| compound | symmetry | system | lab value | functional | volume [Å³/atom] |
|---|---|---|---|---|---|
| NbW3 intermetallic | Cmmm, orthorhombic | - | - | PW91 | 16.6 |
| sodium lanthanum gold oxide NaLaAu4O8 | I-4, tetragonal | - | - | PBEsol | 13.4 |
| TaNbVN3 | P3m1 | - | - | PBE | 10.2 |
| ruthenium zirconium nitride Ru2ZrN3 | I4/mmm, tetragonal | - | - | PBEsol | 10.3 |
| ordered Sn0.5Ge0.3Si0.2 | Cm, monoclinic | +0.5% biaxial strain in the (001) plane | - | PET-OMat-S (machine-learned potential) | 29.3 |
| rutile HfO2 | P42/mnm, tetragonal | - | HfO2 (P21/c): volume 11.53 Å³/atom (diffraction) | PBE | 12.5 |
| GeSc2SeTe3 | Imm2, orthorhombic | - | - | PBE | 28.1 |
| tantalum chromium carbide Ta3Cr3C4 | P3m1, trigonal | - | - | MACE-MPA-0 (machine-learned potential) | 11.0 |